1. K2Dy2NpSe6 (C2/m): HSE06 hybrid DFT (remark: 4f levels left out) calculated bandgap energy 2.4 eV
2. YMn2B2 (C2/c): r2SCAN meta-GGA calculated bandgap energy 0.0 eV
3. La6ZnGa3 (P21/m): r2SCAN meta-GGA calculated bandgap energy 0.0 eV
4. Ba2BN2Cl (I4132): HSE06 hybrid DFT calculated bandgap energy 3.9 eV
5. MgGeO3 (P21/m): HSE06 hybrid DFT calculated bandgap energy 5.1 eV [lab value: MgGeO3 (Pbca): optical gap 5.68 eV (polycrystal, 295 K, diffuse reflectance)]
6. Na2MnVSe4 (P2/m): HSE06 hybrid DFT calculated bandgap energy 0.0 eV
7. Fe3Co2Pt4 (C2/m): r2SCAN meta-GGA calculated bandgap energy 0.0 eV
8. Ca5Mo2N7 (P-1): HSE06 hybrid DFT calculated bandgap energy 2.2 eV
9. C4H9NO3 (P212121): HSE06 hybrid DFT calculated bandgap energy 7.0 eV
10. Ba2TaS4 (I4/mmm): HSE06 hybrid DFT calculated bandgap energy 0.0 eV
11. LaSc2Cu2Ga2 (R-3m): r2SCAN meta-GGA calculated bandgap energy 0.0 eV
12. NaCaNpCl6 (P-31c): HSE06 hybrid DFT calculated bandgap energy 3.9 eV
13. ordered Sc3PSe0.5S1.5 (C2/m): HSE06 hybrid DFT calculated bandgap energy 0.0 eV
14. La2O2Se (P-3m1): HSE06 hybrid DFT calculated bandgap energy 3.4 eV
15. alpha-lithium amidoborane: r²SCAN+rVV10 calculated bandgap energy 4.7 eV
16. AgUBr5 (C2/c): r²SCAN+rVV10 calculated bandgap energy 1.1 eV
17. Zr3Ni2Si4 (C2/m): HSE06 hybrid DFT calculated bandgap energy 0.0 eV
18. Cs2TeO2F4 (C2/m): HSE06 hybrid DFT calculated bandgap energy 5.2 eV
19. CsBiCuF6 (P1): r²SCAN+U calculated bandgap energy 3.2 eV
20. Ca2HgO2Br2 (C2/m): HSE06 hybrid DFT calculated bandgap energy 4.2 eV
21. Li2CaNpBr8 (P-1): r²SCAN+rVV10 calculated bandgap energy 1.6 eV
22. C4H5ClN2O4 (P21/c): HSE06 hybrid DFT calculated bandgap energy 4.7 eV
23. LaPdCuGa (R3m): r2SCAN meta-GGA calculated bandgap energy 0.0 eV
24. AmS2I2 (P-1): HSE06 hybrid DFT calculated bandgap energy 0.7 eV